Calculated properties

(001) cubic magnesium telluride surface (Fm-3m, No. 225), 11.9-Å-thick slab / r2SCAN / nearest-neighbor distance averaged over all atoms 2.874 Å / vertical distance between the film's topmost and bottommost nuclei 9.239 Å / minimum distance between any two atoms 2.820 Å
(001) monoclinic PdNiSi2 surface (P21, No. 4), 13.9-Å-thick slab / PBE / electronic DOS in a window of about ±0.2 eV centered on the Fermi energy 0.406 states/eV per atom
(110) B1 yttrium nitride surface, 10.3-Å-thick slab / HSE06 / calculated energy band gap 1.52 eV [observed: bulk YN (Fm-3m): band gap = 1.5 eV]
Sn2ZrPtS4Se4, neutral tin-on-selenium antisite (Sn_Se) (next to 1 Pt and 2 Sn) in a sheet, 36-atom supercell / HSE06 / calculated widest gap in the density of states around E_F 1.002 eV / calculated highest occupied to lowest unoccupied eigenvalue gap 1.002 eV
(100) orthorhombic Cd5Se3Te2 surface (Imm2, No. 44), 4.5-Å-thick slab / PBE / electron affinity (EA) 3.71 eV
monoclinic BiSb3Se4Te2 (Pm, No. 6) / LDA / calculated lowest direct bandgap 0.174 eV
monoclinic GeHfSn2Si2N8 (Pm, No. 6) / PBE / electron effective mass m* 0.25 m_0
CsRb4Ca2As3 (I4/mmm) / PBE / volume per atom 37.9 Å3/atom
AgAl3 (Cmmm) / PBEsol / lattice parameter along the a axis 5.642 Å / b lattice parameter 8.004 Å / lattice constant c 2.885 Å
trigonal Co2Al (P-3m1, No. 164), neutral vacancy on the cobalt sublattice (V_Co) (next to 8 Co), 36-atom supercell / PBEsol / average nearest-neighbor outward relaxation at the defect site 0.003 Å / maximum atomic displacement in the host lattice 0.021 Å
(010) orthorhombic InGaAsP surface (Pmc21, No. 26), 21.5-Å-thick slab / HSE06@PBE / calculated energy band gap 1.16 eV
rock-salt hafnium carbide / r2SCAN / lattice parameter along the a axis 4.634 Å [observed: a = 4.641 Å]
(100) orthorhombic MnCoF4 surface (Cmmm, No. 65), 10.1-Å-thick slab / r2SCAN (remark: not the ground state; doubtful: it includes the strain energy of another functional's geometry) / γ_surf 0.76 J/m2
Ru2Co3Si5 (P4/mmm), (110) surface, 4.1 Å film / r2SCAN (remark: doubtful: it includes the strain energy of another functional's geometry) / γ_surf 1.40 J/m2
fcc iridium (Fm-3m, No. 225) / PET-OMat-S (machine-learned potential) / volume per atom 14.5 Å3/atom [observed: volume = 14.15 Å³/atom (diffraction)]
HfZrPtS6, neutral sulfur-on-platinum antisite (S_Pt) in a sheet, 36-atom supercell / HSE06@PBE / calculated widest gap in the density of states around E_F 2.233 eV / calculated highest occupied to lowest unoccupied eigenvalue gap 2.233 eV
(10-10) trigonal In3AlGa2N6 surface (P31m, No. 157), 15.2-Å-thick slab / PBE / E_vac − E_VBM 5.27 eV
(11-20) trigonal ScCuS2 surface (P3m1, No. 156), 5.6-Å-thick slab / SevenNet-0+D3(BJ) (machine-learned potential) / γ_surf 1.05 J/m2
(010) monoclinic BeHgZnTe3 surface (Cm, No. 8), 4.3-Å-thick slab / HSE06@PBE / calculated lowest direct bandgap 2.704 eV
CoNiCu (P3m1) / PBE / electronic DOS in a window of about ±0.2 eV centered on the Fermi energy 1.037 states/eV per atom / average band velocity magnitude at E_F 3.099 10⁵ m/s / spin polarization near E_F -67.86 % / highest spin magnetic moment among all atomic sites 1.631 Bohr magnetons
(110) tetragonal RbNaHI surface (P4mm, No. 99), 12.3-Å-thick slab / PBE / E_vac − E_VBM 4.68 eV
Au2CuSn3 (P63/mmc) / PBEsol / electronic DOS in a window of about ±0.4 eV centered on the Fermi energy 0.340 states/eV per atom
α-tin, neutral vacancy (V_Sn), 32-atom supercell, elemental reference states / r2SCAN (remark: doubtful: it includes the strain energy of another functional's geometry) / E_form 2.30 eV [observed: Sn (I41/amd): vacancy formation energy = 0.51 eV (single-vacancy assignment uncertain)]
magnesium oxide, (0001) film, approx. thickness 11 Å, Zn instead of the outermost Mg / HSE06@PBE / calculated energy band gap 3.63 eV
orthorhombic ScVSi2 (Pmc21, No. 26) / PET-OMat-S (machine-learned potential) / bulk elastic modulus 126 GPa
In2AlGaSe4, sheet / PBEsol / maximum phonon frequency at Γ (simulation cell) 370.3 cm^-1 / alloy formation energy referenced to the corresponding InGaSe2 and InAlSe2 sheets -2.806 meV/atom
(0001) rhombohedral antimony surface, 18.4-Å-thick slab / PET-OMat-S (machine-learned potential) / γ_surf 0.19 J/m2
rock-salt zirconium carbide (Fm-3m, No. 225) / PBE / electronic DOS in a window of about ±0.4 eV centered on the Fermi energy 0.163 states/eV per atom / ħω_p (directional average) 3.136 eV / orientation-averaged ρλ product 31.87 10⁻¹⁶ Ω m²
tolbachite (copper(II) chloride) (C2/m, No. 12) / vdW-DF-cx (remark: doubtful) / highest spin magnetic moment among all atomic sites 0.047 Bohr magnetons [observed: ordered moment = 0.5 μB (for Cu, at 2 K, by neutron diffraction, on a powder)]
1T-HfS2 (P-3m1) / SCAN (remark: doubtful: it includes the strain energy of another functional's geometry) / ΔH_f -1.78 eV/atom
(010) orthorhombic NbWMo surface (Fmm2, No. 42), 9.0-Å-thick slab / PET-OMat-S (machine-learned potential) / γ_surf 2.73 J/m2
ZrTaSnSe2S4, sheet / PBE / calculated energy band gap 0.00 eV